Q: What does DFT (PBEsol) give for AsHfPZr (P-6m2, No. 187) (remark: without LO-TO splitting)?
A: The top zone-centre optical mode is 390 cm^-1.

Measurements on unstrained TiO2 (rutile, P42/mnm) find a highest zone-centre phonon of 826 cm⁻¹ (Raman-active B2g mode).
Q: What does r2SCAN meta-GGA give for titanium dioxide-II (sheared by +3.6% between the [001] and [100] axes) (remark: without LO-TO splitting)?
A: The top zone-centre optical mode is 822 cm^-1.

Q: What does PET-OMAD-S (machine-learned potential) give for CN2Nb2Ti (P-3m1, No. 164) (remark: without LO-TO splitting)?
A: The top zone-centre optical mode is 647 cm^-1.

Task: estimate the DFT (PBEsol) result for Cd3SSe4Zn2 (Imm2, No. 44) ((001)-plane biaxial strain: +1.5%) (remark: without LO-TO splitting).
Answer: top zone-centre optical mode 281 cm^-1

Task: estimate the DFT (PBEsol) result for Rb3NbSeTe3 (R3m) (+2.4% biaxial strain in the (0001) plane, other dimensions held) (remark: without LO-TO splitting).
Answer: top zone-centre optical mode 315 cm^-1

Task: estimate the MACE-MPA-0 (machine-learned potential) result for RhSnSr (P4/nmm, No. 129) (uniaxial [110] strain of +3%) (remark: without LO-TO splitting).
Answer: top zone-centre optical mode 162 cm^-1

Task: estimate the MACE-MPA-0 (machine-learned potential) result for Al3Ga2PSb4 (R3m, No. 160) (sheared by +1.5% between the [0001] and [11-20] axes) (remark: without LO-TO splitting).
Answer: top zone-centre optical mode 386 cm^-1

Q: What does DFT (PBEsol) give for gamma-cesium lead iodide (remark: without LO-TO splitting)?
A: The top zone-centre optical mode is 116 cm^-1.

Q: What does DFT (PBEsol) give for SrLi2GeS2Se2 (C2) (+2% biaxial strain in the (001) plane) (remark: without LO-TO splitting)?
A: The top zone-centre optical mode is 369 cm^-1.

Q: What does HSE06 hybrid DFT give for SrMg2InSn (I4mm) (+5.4% shear strain between [110] and [001]) (remark: without LO-TO splitting)?
A: The top zone-centre optical mode is 235 cm^-1.

Q: What does HSE06 hybrid DFT give for AgAu2CuIn2 (C2, No. 5) (remark: without LO-TO splitting)?
A: The top zone-centre optical mode is 205 cm^-1.

Q: What does PET-OMAD-S (machine-learned potential) give for NbRuTa2 (P4/mmm, No. 123) ((100)-plane biaxial strain: -2.25%, cell clamped out of plane) (remark: without LO-TO splitting)?
A: The top zone-centre optical mode is 263 cm^-1.

Task: estimate the PET-OMAD-S+D3(BJ) (machine-learned potential) result for As2S6Ti (R3, No. 146) ((0001)-plane biaxial strain: -1.5%) (remark: without LO-TO splitting).
Answer: top zone-centre optical mode 416 cm^-1

Q: What does r2SCAN meta-GGA give for CoGaRuTi (F-43m, No. 216) (remark: without LO-TO splitting)?
A: The top zone-centre optical mode is 265 cm^-1.

Q: What does DFT (PBEsol) give for AsBi4Ga2In3 (Imm2, No. 44) (remark: without LO-TO splitting)?
A: The top zone-centre optical mode is 188 cm^-1.

Task: estimate the r2SCAN meta-GGA result for AlAs3In3P (Pmm2, No. 25) (external pressure of 1 GPa) (remark: without LO-TO splitting).
Answer: top zone-centre optical mode 384 cm^-1

Q: What does Stillinger-Weber (force field) give for Hg2SeTe2Zn (Imm2, No. 44) (external pressure of 6 GPa) (remark: without LO-TO splitting)?
A: The top zone-centre optical mode is 321 cm^-1.

Task: estimate the BEEF-vdW result for MgHgGe2As4 (I-4) (remark: without LO-TO splitting).
Answer: top zone-centre optical mode 274 cm^-1

Task: estimate the HSE06 hybrid DFT result for B2 AlIr (Pm-3m, No. 221) ((110)-plane biaxial strain: +1.5%) (remark: without LO-TO splitting).
Answer: top zone-centre optical mode 299 cm^-1

Task: estimate the CHGNet 0.3.0 (machine-learned potential) result for As2Ga3Sb (Cm, No. 8) (remark: without LO-TO splitting).
Answer: top zone-centre optical mode 153 cm^-1

Q: What does DFT (PBEsol) give for AlBP2 (R3m, No. 160) (+2% strain along [0001], no Poisson relaxation) (remark: without LO-TO splitting)?
A: The top zone-centre optical mode is 681 cm^-1.

Task: estimate the PET-OMat-S (machine-learned potential) result for LaRhRu (Imma, No. 74) (remark: without LO-TO splitting).
Answer: top zone-centre optical mode 226 cm^-1

Q: What does r2SCAN meta-GGA give for Cr3V2 (I4/mmm, No. 139) ((110)-plane biaxial strain: -0.5%) (remark: without LO-TO splitting)?
A: The top zone-centre optical mode is 348 cm^-1.

Task: estimate the PET-MAD-S 1.6 (machine-learned potential) result for CaCd2PdPt (Cmcm) (on the lattice of CaMg2PdPt) (remark: without LO-TO splitting).
Answer: top zone-centre optical mode 238 cm^-1

Task: estimate the HSE06 hybrid DFT result for Zr3MoSi2 (Cmmm) (remark: without LO-TO splitting).
Answer: top zone-centre optical mode 348 cm^-1

Task: estimate the PET-OMat-S (machine-learned potential) result for Ba2F2FeO2 (I4/mmm, No. 139) (in the Sr2FeO2F2 lattice) (remark: without LO-TO splitting).
Answer: top zone-centre optical mode 473 cm^-1

In the lab, BaTiO3 (R3m) shows a highest zone-centre phonon of 522 cm⁻¹ (single crystal, Raman scattering).
Task: estimate the DFT (PBEsol) result for rhombohedral barium titanate (remark: without LO-TO splitting).
Answer: top zone-centre optical mode 513 cm^-1

Q: What does PET-OMAD-S+D3(BJ) (machine-learned potential) give for Al2As3Ga2Sb (C2, No. 5) ((001)-plane biaxial strain: -3%) (remark: without LO-TO splitting)?
A: The top zone-centre optical mode is 380 cm^-1.

Q: What does r2SCAN meta-GGA give for HgS2Zn (Pmc21, No. 26) (remark: without LO-TO splitting)?
A: The top zone-centre optical mode is 323 cm^-1.

Task: estimate the r2SCAN meta-GGA result for NbNi3 (Pmmn, No. 59) ((010)-plane biaxial strain: +0.8%) (remark: without LO-TO splitting).
Answer: top zone-centre optical mode 264 cm^-1

Task: estimate the DFT (PBEsol) result for Rh2TaTi5 (P-4m2, No. 115) (remark: without LO-TO splitting).
Answer: top zone-centre optical mode 318 cm^-1

Task: estimate the DFT (PBEsol) result for Ba2CuAgN (P4/mmm) (remark: without LO-TO splitting).
Answer: top zone-centre optical mode 649 cm^-1